Calculated properties

Compound	Symmetry	Case	Method	Remark	Result	experiment
Th-Pd-In compound Th2Pd2In	P4/mbm	Mg replacing In, substituted fraction x = 1/6	r2SCAN meta-GGA	-	lattice parameter along the a axis 7.894 Å; cell parameter along the c axis 3.858 Å; average distance from the impurity site to the 14 nearest atoms 3.416 Å; per-atom volume change ΔV/V0 -0.007 %	-
manganese bismuth vanadium oxide MnBiVO5	P1	-	HSE06 hybrid DFT	-	lattice parameter along the a axis 5.396 Å; unit cell dimension b 6.952 Å; cell parameter along the c axis 7.038 Å	-
Mg-La-Pt compound MgLaPt	P4/nmm	Ir replacing Pt, substituted fraction x = 1/8	r2SCAN meta-GGA	-	lattice parameter along the a axis 4.233 Å; cell parameter along the c axis 7.853 Å; average distance from the impurity site to the 9 nearest atoms 2.974 Å; per-atom volume change ΔV/V0 -0.553 %	-
platinum selenide PtSe	P4_2/m	-	r2SCAN meta-GGA	-	lattice parameter along the a axis 6.761 Å; cell parameter along the c axis 6.952 Å	-
Zr4SnC2As	P-6m2	Si replacing As, substituted fraction x = 1/4	r2SCAN meta-GGA	-	lattice parameter along the a axis 3.415 Å; cell parameter along the c axis 13.69 Å; average distance from the impurity site to the 6 nearest atoms 2.772 Å; per-atom volume change ΔV/V0 -0.216 %	-
Fe-Co compound Fe11Co5	P4/mmm	-	r2SCAN meta-GGA	-	lattice parameter along the a axis 5.685 Å; cell parameter along the c axis 5.662 Å	-
indium phosphide InP	-	Ru replacing In, substituted fraction x = 1/16	r2SCAN meta-GGA	-	lattice parameter along the a axis 5.870 Å; average distance from the impurity site to the 4 nearest atoms 2.281 Å; per-atom volume change ΔV/V0 -1.880 %	-
MgCoZn12	C2/m	-	r2SCAN meta-GGA	-	lattice parameter along the a axis 10.69 Å; unit cell dimension b 7.155 Å; cell parameter along the c axis 5.355 Å; ρ_calc 7.229 g/cm^3; average nearest-neighbor distance 2.568 Å; lattice angle β of the conventional cell 103.4 degrees	-
rubidium calcium fluoride RbCaF3	P4/mbm	Cs replacing Rb, substituted fraction x = 1/6	r2SCAN meta-GGA	-	lattice parameter along the a axis 6.294 Å; cell parameter along the c axis 4.470 Å; average distance from the impurity site to the 12 nearest atoms 3.188 Å; per-atom volume change ΔV/V0 1.090 %	-
Ta3MoSi2	Fmm2	-	r2SCAN meta-GGA	-	lattice parameter along the a axis 5.042 Å; unit cell dimension b 8.603 Å; cell parameter along the c axis 8.649 Å	-
rubidium lithium tin fluoride RbLiSnF6	P312	-	HSE06 hybrid DFT	-	lattice parameter along the a axis 5.407 Å; cell parameter along the c axis 6.142 Å	-
Sr-Pt-Ag compound Sr4PtAg	P4/mmm	Cd replacing Ag, substituted fraction x = 1/4	r2SCAN meta-GGA	-	lattice parameter along the a axis 5.354 Å; cell parameter along the c axis 7.673 Å; average distance from the impurity site to the 8 nearest atoms 3.393 Å; per-atom volume change ΔV/V0 1.125 %	-
tetrataenite (FeNi)	-	-	GGA-PBEsol	-	lattice parameter along the a axis 2.477 Å; cell parameter along the c axis 3.543 Å; ρ_calc 8.753 g/cm^3; average nearest-neighbor distance 2.477 Å; separation of the closest pair of atoms 2.477 Å	a = 2.533, c = 3.582 Å (tetrataenite, X-ray diffraction); FeNi (tetrataenite, P4/mmm): density = 8.275 g/cm³ (calculated from cell)
α-GaTe	-	Cl replacing Te (site 3 of 3), substituted fraction x = 1/18	r2SCAN+D3(BJ)	-	lattice parameter along the a axis 17.69 Å; unit cell dimension b 4.126 Å; cell parameter along the c axis 10.53 Å; average distance from the impurity site to the 3 nearest atoms 2.594 Å; per-atom volume change ΔV/V0 -0.014 %	-
Mg-La-Zn compound MgLa2Zn	P4/mmm	Zr replacing La, substituted fraction x = 1/16	r2SCAN meta-GGA	-	lattice parameter along the a axis 3.796 Å; cell parameter along the c axis 7.816 Å; average distance from the impurity site to the 13 nearest atoms 3.367 Å; per-atom volume change ΔV/V0 -2.396 %	-
In6P4AsSb	C2	-	r2SCAN meta-GGA	-	lattice parameter along the a axis 6.052 Å; unit cell dimension b 18.10 Å; cell parameter along the c axis 6.049 Å	-
Mn-Rh-In compound MnRh2In	Fm-3m	Zn replacing In, substituted fraction x = 1/8	r2SCAN meta-GGA	not the ground state	lattice parameter along the a axis 6.224 Å; average distance from the impurity site to the 8 nearest atoms 2.636 Å; per-atom volume change ΔV/V0 -1.226 %	-
W2MoGe2Si4	I4mm	-	r2SCAN meta-GGA	-	lattice parameter along the a axis 3.246 Å; cell parameter along the c axis 23.81 Å; ρ_calc 9.546 g/cm^3; average nearest-neighbor distance 2.595 Å; separation of the closest pair of atoms 2.555 Å	-
rutile VO2	-	W replacing vanadium, 25% W-doped	r2SCAN meta-GGA	-	lattice parameter along the a axis 4.614 Å; cell parameter along the c axis 2.925 Å; average distance from the impurity site to the 6 nearest atoms 1.931 Å; per-atom volume change ΔV/V0 6.304 %	-
calcium lanthanum selenide CaLa3Se4	Pm-3m	-	r2SCAN meta-GGA	-	lattice parameter along the a axis 6.078 Å	-
Ba2CaSeO6	Fm-3m	-	HSE06 hybrid DFT	-	lattice parameter along the a axis 8.183 Å; ρ_calc 5.935 g/cm^3; average nearest-neighbor distance 2.071 Å; separation of the closest pair of atoms 1.802 Å	-
rubidium copper vanadium sulfide Rb2CuVS4	Fddd	-	r2SCAN meta-GGA	-	lattice parameter along the a axis 5.424 Å; unit cell dimension b 13.43 Å; cell parameter along the c axis 23.60 Å	a = 5.448, b = 13.31, c = 23.431 Å (X-ray diffraction, on the paper's own axes)
hafnium cobalt antimonide Hf5Co2Sb	Fmmm	Mo replacing Hf (3-fold site), substituted fraction x = 1/20	r2SCAN meta-GGA	-	lattice parameter along the a axis 9.982 Å; unit cell dimension b 9.577 Å; cell parameter along the c axis 12.76 Å; average distance from the impurity site to the 3 nearest atoms 2.572 Å; per-atom volume change ΔV/V0 -1.696 %	-
Ti2Ir2NiCuAl2	P-4m2	-	r2SCAN meta-GGA	-	lattice parameter along the a axis 4.262 Å; cell parameter along the c axis 6.036 Å	-